Simulation summary

CrLaSbO₆ in Cc, #9, temperature: 300 | Boltzmann equation in PET-OMat, on a structure that the potential relaxed and DFT didn't (remark: without scattering by spins) | average lattice thermal conductivity at 300 K from the Boltzmann transport equation with a machine-learned potential 3.19 W/(m·K) | highest principal lattice thermal conductivity at 300 K from the Peierls–Boltzmann equation with a machine-learned force field 3.34 W/(m·K) | LTC in the most thermally resistive direction at 300 K from the phonon Boltzmann equation with MLIP force constants 2.95 W/(m·K) | lattice thermal conductivity anisotropy ratio κ_max/κ_min at 300 K (BTE, machine-learned potential) 1.13 | mean phonon thermal conductivity κ_ph at 300 K for isotopically pure material (Boltzmann transport, machine-learned force field) 3.20 W/(m·K) | aa component of the lattice thermal conductivity tensor at 300 K (phonon Boltzmann equation, ML interatomic potential) 3.32 W/(m·K)
Ta₄Ba₃O₁₂ in Im-3m, #229, temperature: 300 | Boltzmann equation in PET-MAD, on a structure that the potential relaxed and DFT didn't (remark: without scattering by electrons; metallic, and in good metals electrons carry most of the heat; the lattice part leaves out scattering by electrons, so may be too high) | average lattice thermal conductivity at 300 K from the Boltzmann transport equation with a machine-learned potential 12.82 W/(m·K) | highest principal lattice thermal conductivity at 300 K from the Peierls–Boltzmann equation with a machine-learned force field 12.82 W/(m·K) | LTC in the most thermally resistive direction at 300 K from the phonon Boltzmann equation with MLIP force constants 12.82 W/(m·K) | lattice thermal conductivity anisotropy ratio κ_max/κ_min at 300 K (BTE, machine-learned potential) 1.00 | mean phonon thermal conductivity κ_ph at 300 K for isotopically pure material (Boltzmann transport, machine-learned force field) 12.88 W/(m·K) | aa component of the lattice thermal conductivity tensor at 300 K (phonon Boltzmann equation, ML interatomic potential) 12.82 W/(m·K)
NiMg₃O₄ in Pm-3m, #221, temperature: 300 | Boltzmann equation in PET-OMat, on a structure that the potential relaxed and DFT didn't (remark: without scattering by spins) | average lattice thermal conductivity at 300 K from the Boltzmann transport equation with a machine-learned potential 26.32 W/(m·K) | highest principal lattice thermal conductivity at 300 K from the Peierls–Boltzmann equation with a machine-learned force field 26.32 W/(m·K) | LTC in the most thermally resistive direction at 300 K from the phonon Boltzmann equation with MLIP force constants 26.32 W/(m·K) | lattice thermal conductivity anisotropy ratio κ_max/κ_min at 300 K (BTE, machine-learned potential) 1.00 | mean phonon thermal conductivity κ_ph at 300 K for isotopically pure material (Boltzmann transport, machine-learned force field) 27.53 W/(m·K) | aa component of the lattice thermal conductivity tensor at 300 K (phonon Boltzmann equation, ML interatomic potential) 26.32 W/(m·K)
CaO in Fm-3m, #225, temperature: 300 | Boltzmann equation in PET-OMat, on a structure that the potential relaxed and DFT didn't | average lattice thermal conductivity at 300 K from the Boltzmann transport equation with a machine-learned potential 20.80 W/(m·K) | highest principal lattice thermal conductivity at 300 K from the Peierls–Boltzmann equation with a machine-learned force field 20.80 W/(m·K) | LTC in the most thermally resistive direction at 300 K from the phonon Boltzmann equation with MLIP force constants 20.80 W/(m·K) | lattice thermal conductivity anisotropy ratio κ_max/κ_min at 300 K (BTE, machine-learned potential) 1.00 | mean phonon thermal conductivity κ_ph at 300 K for isotopically pure material (Boltzmann transport, machine-learned force field) 21.36 W/(m·K) | mean relative phonon linewidth at 300 K (BTE, machine-learning potential) 2.00 %; vs observed: CaO (rock salt, Fm-3m): thermal conductivity 29 W/(m K) (293 K)
Ba₃P₂O₈ in R-3m, #166, temperature: 300 | Boltzmann equation in PET-OMat, on a structure that the potential relaxed and DFT didn't | average lattice thermal conductivity at 300 K from the Boltzmann transport equation with a machine-learned potential 1.37 W/(m·K) | highest principal lattice thermal conductivity at 300 K from the Peierls–Boltzmann equation with a machine-learned force field 1.64 W/(m·K) | LTC in the most thermally resistive direction at 300 K from the phonon Boltzmann equation with MLIP force constants 1.24 W/(m·K) | lattice thermal conductivity anisotropy ratio κ_max/κ_min at 300 K (BTE, machine-learned potential) 1.32 | mean phonon thermal conductivity κ_ph at 300 K for isotopically pure material (Boltzmann transport, machine-learned force field) 1.38 W/(m·K) | mean relative phonon linewidth at 300 K (BTE, machine-learning potential) 5.13 %
dolomite-type MgSnB₂O₆, temperature: 300 | Boltzmann equation in PET-MAD, on a structure that the potential relaxed and DFT didn't | average lattice thermal conductivity at 300 K from the Boltzmann transport equation with a machine-learned potential 13.58 W/(m·K) | highest principal lattice thermal conductivity at 300 K from the Peierls–Boltzmann equation with a machine-learned force field 14.92 W/(m·K) | LTC in the most thermally resistive direction at 300 K from the phonon Boltzmann equation with MLIP force constants 10.90 W/(m·K) | lattice thermal conductivity anisotropy ratio κ_max/κ_min at 300 K (BTE, machine-learned potential) 1.37 | mean phonon thermal conductivity κ_ph at 300 K for isotopically pure material (Boltzmann transport, machine-learned force field) 14.18 W/(m·K) | mean relative phonon linewidth at 300 K (BTE, machine-learning potential) 0.89 %
MgGa2SiN4 in Pmn21, temperature: 300 | Boltzmann equation in PET-MAD, on a structure that the potential relaxed and DFT didn't | average lattice thermal conductivity at 300 K from the Boltzmann transport equation with a machine-learned potential 71.39 W/(m·K) | highest principal lattice thermal conductivity at 300 K from the Peierls–Boltzmann equation with a machine-learned force field 77.90 W/(m·K) | LTC in the most thermally resistive direction at 300 K from the phonon Boltzmann equation with MLIP force constants 66.29 W/(m·K) | lattice thermal conductivity anisotropy ratio κ_max/κ_min at 300 K (BTE, machine-learned potential) 1.18 | mean phonon thermal conductivity κ_ph at 300 K for isotopically pure material (Boltzmann transport, machine-learned force field) 74.70 W/(m·K) | mean relative phonon linewidth at 300 K (BTE, machine-learning potential) 0.42 %
Cu₂GeSe₃ in Cc, #9, temperature: 300 | Boltzmann equation in PET-MAD, on a structure that the potential relaxed and DFT didn't (remark: without scattering by electrons) | average lattice thermal conductivity at 300 K from the Boltzmann transport equation with a machine-learned potential 3.95 W/(m·K) | highest principal lattice thermal conductivity at 300 K from the Peierls–Boltzmann equation with a machine-learned force field 4.32 W/(m·K) | LTC in the most thermally resistive direction at 300 K from the phonon Boltzmann equation with MLIP force constants 3.58 W/(m·K) | lattice thermal conductivity anisotropy ratio κ_max/κ_min at 300 K (BTE, machine-learned potential) 1.21 | mean phonon thermal conductivity κ_ph at 300 K for isotopically pure material (Boltzmann transport, machine-learned force field) 3.98 W/(m·K) | aa component of the lattice thermal conductivity tensor at 300 K (phonon Boltzmann equation, ML interatomic potential) 4.21 W/(m·K); vs observed: Cu2GeSe3 (Imm2): thermal conductivity 2.4 W/(m K) (polycrystal, 298 K); Cu2GeSe3 (low-temperature modification): thermal conductivity 2.4 W/(m K) (sample with excess chalcogen)
Lu₂O₃ in C2/m, #12, temperature: 300, grain: 20 | Boltzmann equation in PET-MAD, on a structure that the potential relaxed and DFT didn't | average lattice thermal conductivity at 300 K from the Boltzmann transport equation with a machine-learned potential 4.26 W/(m·K) | highest principal lattice thermal conductivity at 300 K from the Peierls–Boltzmann equation with a machine-learned force field 4.84 W/(m·K) | LTC in the most thermally resistive direction at 300 K from the phonon Boltzmann equation with MLIP force constants 3.90 W/(m·K) | lattice thermal conductivity anisotropy ratio κ_max/κ_min at 300 K (BTE, machine-learned potential) 1.24 | mean phonon thermal conductivity κ_ph at 300 K for isotopically pure material (Boltzmann transport, machine-learned force field) 4.27 W/(m·K) | mean relative phonon linewidth at 300 K (BTE, machine-learning potential) 3.43 %; vs observed: Lu2O3 (bixbyite, Ia-3): thermal conductivity 12.2 W/(m K) (298 K, undoped)
CdSe in F-43m, #216, temperature: 300 | Boltzmann equation in PET-MAD, on a structure that the potential relaxed and DFT didn't | average lattice thermal conductivity at 300 K from the Boltzmann transport equation with a machine-learned potential 9.61 W/(m·K) | highest principal lattice thermal conductivity at 300 K from the Peierls–Boltzmann equation with a machine-learned force field 9.61 W/(m·K) | LTC in the most thermally resistive direction at 300 K from the phonon Boltzmann equation with MLIP force constants 9.61 W/(m·K) | lattice thermal conductivity anisotropy ratio κ_max/κ_min at 300 K (BTE, machine-learned potential) 1.00 | mean phonon thermal conductivity κ_ph at 300 K for isotopically pure material (Boltzmann transport, machine-learned force field) 9.90 W/(m·K) | mean relative phonon linewidth at 300 K (BTE, machine-learning potential) 3.14 %; vs observed: CdSe (P63mc): thermal conductivity 7.498 W/(m K) (295 K, photopyroelectric diffusivity and effusivity)
In₃AsTe₃ in Cm, #8, temperature: 300 | Boltzmann equation in PET-MAD, on a structure that the potential relaxed and DFT didn't | average lattice thermal conductivity at 300 K from the Boltzmann transport equation with a machine-learned potential 2.69 W/(m·K) | highest principal lattice thermal conductivity at 300 K from the Peierls–Boltzmann equation with a machine-learned force field 3.54 W/(m·K) | LTC in the most thermally resistive direction at 300 K from the phonon Boltzmann equation with MLIP force constants 2.07 W/(m·K) | lattice thermal conductivity anisotropy ratio κ_max/κ_min at 300 K (BTE, machine-learned potential) 1.71 | mean phonon thermal conductivity κ_ph at 300 K for isotopically pure material (Boltzmann transport, machine-learned force field) 2.72 W/(m·K) | mean relative phonon linewidth at 300 K (BTE, machine-learning potential) 1.40 %
Cd₄OSe₃ in P-43m, #215, temperature: 300 | Boltzmann equation in PET-MAD, on a structure that the potential relaxed and DFT didn't | average lattice thermal conductivity at 300 K from the Boltzmann transport equation with a machine-learned potential 1.99 W/(m·K) | highest principal lattice thermal conductivity at 300 K from the Peierls–Boltzmann equation with a machine-learned force field 1.99 W/(m·K) | LTC in the most thermally resistive direction at 300 K from the phonon Boltzmann equation with MLIP force constants 1.99 W/(m·K) | lattice thermal conductivity anisotropy ratio κ_max/κ_min at 300 K (BTE, machine-learned potential) 1.00 | mean phonon thermal conductivity κ_ph at 300 K for isotopically pure material (Boltzmann transport, machine-learned force field) 2.01 W/(m·K) | mean relative phonon linewidth at 300 K (BTE, machine-learning potential) 3.32 %
CuLaOS in P4/nmm, #129, temperature: 300 | Boltzmann equation in PET-MAD, on a structure that the potential relaxed and DFT didn't | average lattice thermal conductivity at 300 K from the Boltzmann transport equation with a machine-learned potential 3.51 W/(m·K) | highest principal lattice thermal conductivity at 300 K from the Peierls–Boltzmann equation with a machine-learned force field 4.71 W/(m·K) | LTC in the most thermally resistive direction at 300 K from the phonon Boltzmann equation with MLIP force constants 1.11 W/(m·K) | lattice thermal conductivity anisotropy ratio κ_max/κ_min at 300 K (BTE, machine-learned potential) 4.25 | mean phonon thermal conductivity κ_ph at 300 K for isotopically pure material (Boltzmann transport, machine-learned force field) 3.52 W/(m·K) | mean relative phonon linewidth at 300 K (BTE, machine-learning potential) 7.55 %
ordered ZnGeAs₀.₅P₁.₅ in C2, #5, temperature: 300 | Boltzmann equation in PET-MAD, on a structure that the potential relaxed and DFT didn't | average lattice thermal conductivity at 300 K from the Boltzmann transport equation with a machine-learned potential 27.66 W/(m·K) | highest principal lattice thermal conductivity at 300 K from the Peierls–Boltzmann equation with a machine-learned force field 29.46 W/(m·K) | LTC in the most thermally resistive direction at 300 K from the phonon Boltzmann equation with MLIP force constants 26.19 W/(m·K) | lattice thermal conductivity anisotropy ratio κ_max/κ_min at 300 K (BTE, machine-learned potential) 1.12 | mean phonon thermal conductivity κ_ph at 300 K for isotopically pure material (Boltzmann transport, machine-learned force field) 29.30 W/(m·K) | mean relative phonon linewidth at 300 K (BTE, machine-learning potential) 0.80 %
ZnSO₄ in Cmcm, #63, temperature: 300 | Boltzmann equation in PET-MAD, on a structure that the potential relaxed and DFT didn't | average lattice thermal conductivity at 300 K from the Boltzmann transport equation with a machine-learned potential 2.84 W/(m·K) | highest principal lattice thermal conductivity at 300 K from the Peierls–Boltzmann equation with a machine-learned force field 3.48 W/(m·K) | LTC in the most thermally resistive direction at 300 K from the phonon Boltzmann equation with MLIP force constants 2.15 W/(m·K) | lattice thermal conductivity anisotropy ratio κ_max/κ_min at 300 K (BTE, machine-learned potential) 1.62 | mean phonon thermal conductivity κ_ph at 300 K for isotopically pure material (Boltzmann transport, machine-learned force field) 2.88 W/(m·K) | mean relative phonon linewidth at 300 K (BTE, machine-learning potential) 4.11 %